Crystal & Space group & System & Method & Remark & Result & measured \\
\hline
tetragonal CaSr2N2 & I4/mmm & - & RPBE+D3 & - & density of states within about 0.2 eV of the Fermi level 0.682 states/eV per atom & - \\
HfNbC2 & P-3m1 & - & r2SCAN & - & density of states within about 0.2 eV of the Fermi level 0.299 states/eV per atom; mean Fermi velocity 5.833 10⁵ m/s; Drude plasma energy (mean over directions) 4.760 eV; Drude plasma energy (in the basal plane) 4.909 eV; Drude plasma energy (along c) 4.447 eV; resistivity times mean free path, ρλ (mean over directions) 13.44 10⁻¹⁶ Ω m² & - \\
cubic AlRu2W & Fm-3m & - & PBEsol & - & density of states within about 0.2 eV of the Fermi level 0.980 states/eV per atom; mean Fermi velocity 2.584 10⁵ m/s; shear modulus (Hill average) 57.95 GPa; Young's modulus (Hill average) 162.6 GPa; elastic constant C11 299.4 GPa; elastic constant C12 267.5 GPa & - \\
CaZn2Sb2 & P-3m1 & at 1.5 GPa & PBE & - & density of states within about 0.2 eV of the Fermi level 0.035 states/eV per atom & - \\
cubic PtNi2Ti & Fm-3m & - & r2SCAN & - & density of states within about 0.2 eV of the Fermi level 0.699 states/eV per atom; mean Fermi velocity 2.800 10⁵ m/s & - \\
cubic SnAuLi2 & F-43m & - & r2SCAN & - & density of states within about 0.2 eV of the Fermi level 0.244 states/eV per atom; mean Fermi velocity 10.94 10⁵ m/s & - \\
alpha-elemental bismuth & - & at 1 GPa & PBEsol & doubtful & density of states within about 0.2 eV of the Fermi level 0.065 states/eV per atom & - \\
tetragonal Zn2SrGe2 & I4/mmm & - & r2SCAN & - & density of states within about 0.2 eV of the Fermi level 0.177 states/eV per atom & - \\
TiAl2 & Cmcm & - & PBEsol & - & density of states within about 0.2 eV of the Fermi level 0.725 states/eV per atom; shear modulus (Hill average) 65.15 GPa; Young's modulus (Hill average) 163.1 GPa; Poisson's ratio (Hill average) 0.252; longitudinal speed of sound in a polycrystal 7.428 km/s; transverse speed of sound in a polycrystal 4.278 km/s & - \\
tetragonal Ru2TiTa & P4/mmm & - & PBE & - & density of states within about 0.2 eV of the Fermi level 0.822 states/eV per atom; mean Fermi velocity 3.251 10⁵ m/s & - \\
HfAl2 & I4/mmm & on the lattice of TiAl2 & PBEsol & - & density of states within about 0.2 eV of the Fermi level 0.374 states/eV per atom; mean Fermi velocity 6.074 10⁵ m/s; Drude plasma energy (mean over directions) 5.680 eV; Drude plasma energy (in the basal plane) 5.761 eV; Drude plasma energy (along c) 5.514 eV; resistivity times mean free path, ρλ (mean over directions) 11.71 10⁻¹⁶ Ω m² & - \\
NiAs-type ScTe & P63/mmc & -2.4% uniaxial strain along [0001] & PBE & - & density of states within about 0.2 eV of the Fermi level 0.794 states/eV per atom; mean Fermi velocity 3.336 10⁵ m/s; energy relative to the unstrained cell 1.815 meV/atom; uniaxial stress, positive in tension -1.008 GPa & - \\
rhombohedral MoZrGe2 & R-3m & - & PBE & - & density of states within about 0.2 eV of the Fermi level 0.707 states/eV per atom; mean Fermi velocity 2.963 10⁵ m/s & - \\
AlB2-type zirconium boride & - & - & PBE & - & density of states within about 0.2 eV of the Fermi level 0.098 states/eV per atom; Drude plasma energy (mean over directions) 4.416 eV; Drude plasma energy (in the basal plane) 4.480 eV; Drude plasma energy (along c) 4.285 eV; resistivity times mean free path, ρλ (mean over directions) 23.10 10⁻¹⁶ Ω m²; resistivity times mean free path, ρλ (in the basal plane) 22.42 10⁻¹⁶ Ω m² & - \\
tetragonal Nb2CN & P4/mmm & - & LDA & - & density of states within about 0.2 eV of the Fermi level 0.406 states/eV per atom; mean Fermi velocity 8.472 10⁵ m/s; shear modulus (Hill average) 198.5 GPa; Young's modulus (Hill average) 499.0 GPa; elastic constant C11 589.1 GPa; elastic constant C12 298.9 GPa & - \\
trigonal TaHfN2 & P-3m1 & - & AM05 & - & density of states within about 0.2 eV of the Fermi level 0.401 states/eV per atom; mean Fermi velocity 5.001 10⁵ m/s & - \\
hcp cadmium metal & - & - & PBEsol & - & density of states within about 0.2 eV of the Fermi level 0.212 states/eV per atom; mean Fermi velocity 14.49 10⁵ m/s; shear modulus (Hill average) 20.61 GPa; Young's modulus (Hill average) 54.93 GPa; elastic constant C11 128.2 GPa; elastic constant C12 58.04 GPa & shear modulus = 23.6 GPa (single crystal, Hill average of measured single-crystal constants), Young's modulus = 55 GPa (close-packed hexagonal), C11 = 114.5 GPa (hcp, single crystal, 300 K, adiabatic), C12 = 39.5 GPa (hexagonal, single crystal, 300 K) \\
cubic W3Nb & Pm-3m & on the lattice of NbIr3 & r2SCAN & - & density of states within about 0.2 eV of the Fermi level 1.216 states/eV per atom; mean Fermi velocity 4.035 10⁵ m/s; elastic constant C12 635.3 GPa; elastic constant C44 -301.3 GPa; Drude plasma energy (mean over directions) 8.060 eV; resistivity times mean free path, ρλ (mean over directions) 4.264 10⁻¹⁶ Ω m² & - \\
orthorhombic TiWN & Pmn2_1 & on the lattice of ZrTiN & r2SCAN & - & density of states within about 0.2 eV of the Fermi level 0.638 states/eV per atom; Drude plasma energy (mean over directions) 3.567 eV; resistivity times mean free path, ρλ (mean over directions) 14.25 10⁻¹⁶ Ω m² & - \\
TiVSiGe & Cmm2 & on the lattice of TiNbSiGe & rev-vdW-DF2 & - & density of states within about 0.2 eV of the Fermi level 0.730 states/eV per atom; mean Fermi velocity 2.807 10⁵ m/s & - \\
hexagonal AuScGe & P6_3mc & -4.5% biaxial strain in the (0001) plane, other dimensions held & r2SCAN & doubtful & density of states within about 0.2 eV of the Fermi level 0.148 states/eV per atom & - \\
C54 titanium disilicide & - & at 2 GPa & PBEsol & - & density of states within about 0.2 eV of the Fermi level 0.360 states/eV per atom; Drude plasma energy (mean over directions) 5.189 eV; resistivity times mean free path, ρλ (mean over directions) 12.06 10⁻¹⁶ Ω m² & TiSi2 (Fddd) at ambient pressure: plasma energy = 4.2 eV (Drude fit to optical constants) \\
cubic Tl3Ca & Pm-3m & on the lattice of LaTl3 & r2SCAN+rVV10 & - & density of states within about 0.2 eV of the Fermi level 0.518 states/eV per atom; mean Fermi velocity 9.359 10⁵ m/s & - \\
fcc iridium & Fm-3m & - & PBE & - & density of states within about 0.2 eV of the Fermi level 0.936 states/eV per atom; mean Fermi velocity 7.745 10⁵ m/s & - \\
cubic Laves phase Ir2La & - & - & PBEsol & doubtful & density of states within about 0.2 eV of the Fermi level 0.536 states/eV per atom & - \\
body-centered cubic vanadium metal & - & -0.75% biaxial strain in the (110) plane & PBE & - & density of states within about 0.2 eV of the Fermi level 1.789 states/eV per atom; mean Fermi velocity 3.902 10⁵ m/s; Drude plasma energy (mean over directions) 8.130 eV; resistivity times mean free path, ρλ (mean over directions) 3.443 10⁻¹⁶ Ω m²; energy relative to the unstrained cell 0.901 meV/atom; mean in-plane stress, positive in tension -1.296 GPa & unstrained V (Im-3m): plasma energy = 5.16 eV (Drude fit by eye to infrared optical constants) \\
cubic tantalum metal & Im-3m & +3% biaxial strain in the (001) plane & PBE & - & density of states within about 0.2 eV of the Fermi level 1.438 states/eV per atom; mean Fermi velocity 5.375 10⁵ m/s; Drude plasma energy (mean over directions) 8.366 eV; Drude plasma energy (in the basal plane) 8.073 eV; Drude plasma energy (along c) 8.922 eV; resistivity times mean free path, ρλ (mean over directions) 4.448 10⁻¹⁶ Ω m² & unstrained Ta (Im-3m): plasma energy = 7.2 eV (295 K, Drude fit), plasma energy = 6.2 eV \\
hexagonal tantalum diboride & - & at 9 GPa & r2SCAN & - & density of states within about 0.2 eV of the Fermi level 0.308 states/eV per atom; mean Fermi velocity 9.274 10⁵ m/s & - \\
W & Im-3m & - & PBEsol & - & density of states within about 0.2 eV of the Fermi level 0.452 states/eV per atom; mean Fermi velocity 8.252 10⁵ m/s; Drude plasma energy (mean over directions) 7.728 eV; resistivity times mean free path, ρλ (mean over directions) 8.107 10⁻¹⁶ Ω m² & plasma energy = 6.4 eV; W (Im-3m): product of resistivity and mean free path = 10.1 10⁻¹⁶ Ω m² (film, by Fuchs' model, Fuchs-Sondheimer fit of resistivity against thickness) \\
TiTaCN & P4/mmm & on the lattice of TiHfCN & PW91 & - & density of states within about 0.2 eV of the Fermi level 0.370 states/eV per atom; mean Fermi velocity 7.497 10⁵ m/s & - \\
hexagonal Ga2Y & P6/mmm & at 1 GPa & r2SCAN+SOC & - & density of states within about 0.2 eV of the Fermi level 0.354 states/eV per atom; mean Fermi velocity 6.897 10⁵ m/s & - \\
trigonal MoWTa & P3m1 & - & r2SCAN & - & density of states within about 0.2 eV of the Fermi level 0.440 states/eV per atom; mean Fermi velocity 7.480 10⁵ m/s; Drude plasma energy (mean over directions) 6.963 eV; Drude plasma energy (in the basal plane) 6.798 eV; Drude plasma energy (along c) 7.283 eV; resistivity times mean free path, ρλ (mean over directions) 9.061 10⁻¹⁶ Ω m² & - \\